Calculated properties

MgHgF4 (magnesium mercury fluoride) (space group Cmmm, No. 65); LDA; mean atomic volume: 13.4 Å³/atom
Hf2Cd (space group I4/mmm); r²SCAN; mean atomic volume: 21.5 Å³/atom
CdZn3S4 (cadmium zinc sulfide) (space group P3m1, No. 156); PET-OMAD-S (machine-learned potential); mean atomic volume: 20.5 Å³/atom
NbW2Mo intermetallic (space group Pmmm, No. 47); r²SCAN; mean atomic volume: 16.3 Å³/atom
Ge2SSe (space group Pmn21, No. 31); rev-vdW-DF2; mean atomic volume: 22.2 Å³/atom
trigonal Te (space group P3121, No. 152); PET-MAD-S 1.6 (machine-learned potential); mean atomic volume: 36.5 Å³/atom; vs experiment: volume 33.77 Å³/atom (diffraction)
HfSiO4 (space group Cmmm); PBE; mean atomic volume: 10.5 Å³/atom; vs experiment: HfSiO4 (I41/amd): volume 10.73 Å³/atom (diffraction)
KLuS2 (potassium lutetium sulfide) (space group R-3m, No. 166); WC; mean atomic volume: 24.0 Å³/atom; vs experiment: volume 24.61 Å³/atom (301 K, diffraction)
BiRuO3 (space group R3c); MACE-MPA-0 (machine-learned potential); mean atomic volume: 12.8 Å³/atom
CdSb-type ZnSb, under uniaxial strain of +2% in the [100] direction; MACE-MPA-0+D3(BJ) (machine-learned potential); mean atomic volume: 24.5 Å³/atom; vs experiment: unstrained ZnSb (Pbca): volume 24.41 Å³/atom (diffraction)
Sn3C2Ge (space group P3m1); PBEsol; mean atomic volume: 19.3 Å³/atom
In3GaN4 (indium gallium nitride) (space group Pm, No. 6); MACE-MPA-0+D3(BJ) (machine-learned potential); mean atomic volume: 14.6 Å³/atom
KNaTiO3 (space group C2/c), +3% uniaxial strain along [010]; PET-OMAD-S (machine-learned potential); mean atomic volume: 14.4 Å³/atom
SrPbTi2O6 (strontium lead titanium oxide) (space group P4/mmm, No. 123); LAK; mean atomic volume: 12.4 Å³/atom
Ru2RhNi intermetallic (space group P2/m, No. 10), 5 GPa; PET-OMat-S (machine-learned potential); mean atomic volume: 13.0 Å³/atom
Cd2MnO4 (space group I41/acd); PBE+U; mean atomic volume: 11.9 Å³/atom
TaTiIr2 (space group P4/mmm); optB88-vdW; mean atomic volume: 15.6 Å³/atom
zinc-blende ZnSe (space group F-43m, No. 216), (110) biaxial strain, ε = -2.25%; Stillinger-Weber (force field); mean atomic volume: 22.2 Å³/atom; vs experiment: unstrained ZnSe (F-43m): volume 22.55 Å³/atom (diffraction)
In5As4Sb (space group I-4m2, No. 119); MACE-MPA-0+D3(BJ) (machine-learned potential); mean atomic volume: 29.9 Å³/atom
zinc-blende InAs (space group F-43m, No. 216), under uniaxial strain of -1% in the [001] direction; PBEsol; mean atomic volume: 28.1 Å³/atom; vs experiment: unstrained InAs (F-43m): volume 27.79 Å³/atom (diffraction)
CaZn2P2 (calcium zinc phosphide) (space group P-3m1, No. 164), (0001) biaxial strain, ε = -2%; SCAN; mean atomic volume: 18.3 Å³/atom; vs experiment: unstrained CaZn2P2 (P-3m1): volume 19.31 Å³/atom (diffraction)
Ba2BiNbO6 (space group P4/mmm), at 8 GPa; LDA; mean atomic volume: 14.7 Å³/atom
Fe7Pd intermetallic (space group Cmmm, No. 65); PBE; mean atomic volume: 12.3 Å³/atom
GeSiN2O (space group Cm, No. 8); PET-OMat-S (machine-learned potential); mean atomic volume: 13.0 Å³/atom
LiLa2FeO6 (lithium lanthanum iron oxide) (space group R-3, No. 148), (0001) biaxial strain, ε = -2.4%; PBEsol; mean atomic volume: 10.6 Å³/atom
Mn2Fe2PdNi3 (space group P4mm); PET-OMat-S (machine-learned potential); mean atomic volume: 12.4 Å³/atom
Sr2TiSnO6 (strontium titanium tin oxide) (space group I4/m, No. 87), 4 GPa; rigid-ion Morse (force field); mean atomic volume: 12.4 Å³/atom
K3BiO3 (potassium bismuth oxide) (space group P213, No. 198), (111) biaxial strain, ε = -2.25%; PET-OMAD-S+D3(BJ) (machine-learned potential); mean atomic volume: 18.6 Å³/atom
diamond cubic Si (space group Fd-3m, No. 227); r²SCAN; mean atomic volume: 20.1 Å³/atom; vs experiment: volume 20.02 Å³/atom (298 K, diffraction)
Sm (space group P63/mmc); r²SCAN; mean atomic volume: 39.2 Å³/atom; vs experiment: volume 33.79 Å³/atom (diffraction)
YSc2AlN4 (yttrium scandium aluminum nitride) (space group C2/m, No. 12), (100) biaxial strain, ε = +2%; PET-OMat-S (machine-learned potential); mean atomic volume: 12.1 Å³/atom
GeSi13 (space group R3, No. 146); LDA; mean atomic volume: 19.7 Å³/atom